According to DFT-LDA, a 2D sheet of Hf2TaSe6 (+3.2% biaxial strain in its plane) has a calculated band gap of 0.00 eV. At the GFN1-xTB (tight binding) level, wurtzite SiGe (+2.4% uniaxial strain along [11-20], other dimensions held) shows a calculated band gap of 0.25 eV. In experiments on Si0.5Ge0.5 (alloy, amorphous), the optical gap is 1.45 eV (film, hydrogenated a-Si,Ge:H, about 50 at.% Ge, glow discharge, Tauc plot). At the DFT (PBE) level, InN (+1.5% uniaxial strain along [0001]) shows a calculated band gap of 0.00 eV. In experiments on unstrained InN (P63mc), the band gap is 0.7 eV (photoluminescence). At the HSE06@PBE level, wurtzite ZnTe in P6_3mc, #186 shows a calculated band gap of 1.94 eV. When ZnTe (P63mc) is measured, the band gap is 2.3 eV (nanostructure, micro-photoluminescence of single nanowires at room temperature).